Calculated properties

Crystal & Space group & System & observed & Theory & Volume [Å³ per atom] \\
\hline
hexagonal iron germanide & - & - & FeGe (P213): volume = 12.89 Å³/atom (diffraction) & HSE & 15.6 \\
rhombohedral KAg2YCl6 & R-3 & - & - & rVV10 & 29.1 \\
orthorhombic SnSi2O6 & Ima2 & - & - & MACE-MPA-0 (machine-learned potential) & 16.0 \\
orthorhombic ZrV5Ga2N2 & Amm2 & - & - & r2SCAN+SOC & 12.6 \\
In3AlS6 & Cm & at 4 GPa & - & HSE06+D3 & 20.7 \\
monoclinic Ga3AlNSb3 & Pm & - & - & r²SCAN & 23.2 \\
Cu5Si & R32 & - & - & r2SCAN+SOC & 11.5 \\
B33 HfPt & Cmcm & - & HfPt (Pm-3m): volume = 16.85 Å³/atom (diffraction) & GGA-PBEsol & 18.2 \\